Q: What does HSE06@PBE give for SiO₂ (P6₂22, No. 180) (-3% biaxial strain in the (0001) plane)?
A: The calculated direct band gap is 7.488 eV.
Experimentally, unstrained SiO2 (P42/mnm) has an optical gap of 8.75 eV (single crystal, 290 K, optical absorption threshold).

Q: What does SevenNet-l3i5 (machine-learned potential) give for BaSrHfTiO6 (Pmmm)?
A: The mean atomic volume is 13.6 Å^3/atom.

Task: estimate the HSE06@PBE result for In₂GaAlN₄ (P3m1, No. 156) (-0.5% biaxial strain in the (0001) plane).
Answer: calculated direct band gap 1.496 eV

Q: What does PBE+rVV10L give for HfTiMo₂C₄ (C2/m, No. 12)?
A: The N(E) within ~0.2 eV of E_F is 0.332 states/eV per atom.

Q: What does DFT-PBEsol give for AgNiAsCl (R3m, No. 160) (+1.5% biaxial strain in the (0001) plane)?
A: The calculated E_g is 0.00 eV.

Task: estimate the HSE06@PBE result for BiSbSe3 (Pnma) (-3% uniaxial strain along [010]).
Answer: calculated E_g 1.10 eV

Q: What does MACE-MPA-0 (machine-learned potential) give for IrCo₂Si₆ (P3̄m1, No. 164) (remark: without LO-TO splitting)?
A: The highest-frequency Γ mode without LO–TO splitting is 377 cm-1.

Task: estimate the LAK result for delta-TaN (Fm3̄m, No. 225).
Answer: mean magnitude of the group velocity on the Fermi surface 10.29 10⁵ m/s

Task: estimate the DFT-HSE06 result for Na₂AgBi₃S₆ (C2/m, No. 12) (+0.5% biaxial strain in the (001) plane) (remark: doubtful: the step to a band edge, which was taken from another method's bands, may not hold here).
Answer: calculated direct band gap 2.044 eV

Q: What does SCAN give for Ti₂CrN₃ (P3̄m1, No. 164)?
A: The calculated E_g is 0.00 eV.

Q: What does DFT-r2SCAN give for In2Ga3AsN4 (P1) (+2.4% uniaxial strain along [001])?
A: The electron effective mass m* is 0.06 m0.

Task: estimate the DFT-PBE result for CdZn₂Te₃ (Imm2, No. 44).
Answer: formation energy per atom -0.46 eV atom⁻¹

Q: What does DFT-PBE give for Li₅Bi (R32, No. 155)?
A: The N(E) within ~0.2 eV of E_F is 0.397 states/eV per atom.

Q: What does PBE+D3(BJ) give for Mg₂H₂SnO₅ (Imm2, No. 44)?
A: The mean atomic volume is 14.1 Å^3/atom.

Task: estimate the DFT-PBE result for Zn₃P₂ (Ia3̄, No. 206) (+3% biaxial strain in the (001) plane).
Answer: mean atomic volume 19.4 Å^3/atom
In experiments on unstrained Zn3P2 (P42/nmc), the volume is 18.59 Å³/atom (diffraction).

Task: estimate the DFT-r2SCAN result for Ba₂SrHf₃O₉ (P4/mmm, No. 123).
Answer: calculated direct band gap 4.430 eV